DFT results

According to DD-r2SCANH, S7O6F30 (R-3) has a calculated Eg^dir of 8.661 eV.
According to LDA, Hf2TiSiO8 (Cmm2) (-1% biaxial strain in the (001) plane) has a calculated Eg^dir of 2.046 eV.
At the GGA-PBEsol level, Al8P2As4BiSb (I-42m) shows a calculated Eg^dir of 0.791 eV.
At the DD-r2SCANH level, C2H8INOGe (P-1) (at 4.5 GPa) shows a calculated Eg^dir of 5.674 eV.
At the HSE06+D3 level, CS14 (R-3m) (at 1 GPa) shows a calculated Eg^dir of 3.605 eV and a hole eff. mass (directional harmonic avg.) of 2.350 mₑ.
At the r²SCAN level, wurtzite MgSe (-0.75% uniaxial strain along [11-20]) shows a calculated Eg^dir of 3.384 eV. When unstrained MgSe (zinc blende, F-43m) is measured, the band gap is 4.05 eV (300 K).
At the HSE level, Ag4CuAuNb2Te8 (I-4m2) (at 1.5 GPa) shows a calculated Eg^dir of 1.819 eV.
According to PBEsol+D3, InGaZnO4 (R3m) (+1% biaxial strain in the (10-10) plane) has a calculated Eg^dir of 1.216 eV. When unstrained InGaZnO4 (R-3m) is measured, the band gap is 3.27 eV (powder, optical gap).
At the HSE level, RbLaSe2 (R-3m) (on the lattice of RbLaS2) shows a calculated Eg^dir of 3.196 eV, a G_Hill of 25.31 GPa, an E_VRH of 65.74 GPa, a single-crystal elastic constant C11 of 91.76 GPa, a single-crystal elastic constant C12 of 33.36 GPa and a single-crystal elastic constant C13 of 40.82 GPa.
According to HSE06+D3, SiBr4 (C2/c) (at 8 GPa) has a calculated Eg^dir of 5.385 eV and a hole eff. mass (directional harmonic avg.) of 1.173 mₑ.
According to r2SCANh, Ba4Al2Ge2AsP (Pm) has a calculated Eg^dir of 1.040 eV and a 50th-percentile optical transition energy of 2.893 eV.
According to PBE0, AlB4N5 (I-4) has a calculated Eg^dir of 6.858 eV.